Computed values

Calculations on As6O4Se5 in Pmn21 with r²SCAN+rVV10 yield a calculated E_g of 2.01 eV.
With HSE06, we obtain for Ga₃IO₈ in P-42₁m, No. 113 a calculated E_g of 1.53 eV.
With r2SCAN, we obtain for Pd₃Zr₂₅Ge₁₂ in I4/mcm, No. 140 a calculated E_g of 0.00 eV.
Calculations on CaCs₂At₂I₂ in I4/mmm, No. 139 with HSE06 yield a calculated E_g of 4.27 eV.
Calculations on NaWO3 in Pm-3m with r2SCAN yield a calculated E_g of 0.00 eV.
Calculations on cesium uranate in Pbam, No. 55 with HSE06 yield a calculated E_g of 4.09 eV.
With HSE06, we obtain for Rb₂Ge₂S₅ in C2/c, No. 15 a calculated E_g of 3.58 eV.
With r2SCAN, we obtain for GaGeAsO6 in P42nm a calculated E_g of 1.95 eV.
With DD-RSH-CAM with spin-orbit coupling, we obtain for Li2H4TeO6 in C2/m a calculated E_g of 7.71 eV.
Calculations on (As4S5)(S8)3 in P1 with r²SCAN+D4 yield a calculated E_g of 2.53 eV.
With HSE06, we obtain for Be₄Li₄Sb₃As in I-42m, No. 121 a calculated E_g of 1.71 eV.
Calculations on rossite (CaV₂O₆·4H₂O) with HSE06 yield a calculated E_g of 4.58 eV.
Calculations on BiY₃O₆ in R-3, No. 148 with HSE06 yield a calculated E_g of 3.84 eV.
With r2SCAN, we obtain for Rh₄NbMg₅ in Cmmm, No. 65 a calculated E_g of 0.00 eV.
Calculations on MgB2C2 in P-3m1 with r2SCAN yield a calculated E_g of 2.40 eV.
With r2SCAN, we obtain for Cs6Cu3FeTa2Se4S8 in Fddd a calculated E_g of 0.00 eV.
Calculations on Mg3Nb6O11 in P-3m1 with r²SCAN0 yield a calculated E_g of 2.16 eV.
With r²SCANh, we obtain for MoTi₁₅Pb₈O₄₀ in Pm, No. 6 a calculated E_g of 1.67 eV.
Calculations on MnInCrS4 in Imma with HSE06 yield a calculated E_g of 2.25 eV.
With HSE06, we obtain for GaLiGeSe₄ in I-4, No. 82 a calculated E_g of 2.81 eV.
Calculations on Ga₂In₂Pt₃Cs in P4mm, No. 99 with r²SCAN+rVV10 yield a calculated E_g of 0.00 eV.
Calculations on BiMg16Sb7N24 in Pm with r²SCANh yield a calculated E_g of 2.45 eV.
Calculations on ZnO2 in Pnnm with r2SCAN yield a calculated E_g of 2.18 eV. As measured, ZnO2 (Pa-3) has a band gap of 4.6 eV (nanostructure, optical absorption).
Calculations on BeMg₂AsCl₃ in P-3m1, No. 164 with G0W0 with spin-orbit coupling yield a calculated E_g of 2.50 eV.
Calculations on GeSbSe in C2/m, No. 12 with HSE06 yield a calculated E_g of 0.53 eV.
With r2SCAN, we obtain for Sn₃Sr₅ in I4/mcm, No. 140 a calculated E_g of 0.00 eV.
With HSE06, we obtain for Zn₂MgF₆ in P4₂/mnm, No. 136 a calculated E_g of 6.97 eV.
With HSE06, we obtain for germanium in P6₁22, No. 178 a calculated E_g of 1.70 eV.
Calculations on ZnMgTeSe in R3m, No. 160 with DD-r²SCANH with spin-orbit coupling yield a calculated E_g of 2.34 eV.
With HSE06, we obtain for olivine-type cadmium orthogermanate a calculated E_g of 2.83 eV. In the lab, it shows a band gap of 3.15 eV (indirect).
With HSE06, we obtain for SnCa₄O₂ in Pnma, No. 62 a calculated E_g of 0.00 eV.
Calculations on wurtz-stannite CdCu₂SiS₄ with HSE06 yield a calculated E_g of 2.38 eV. In experiments on it, the band gap is 2.45 eV (orthorhombic).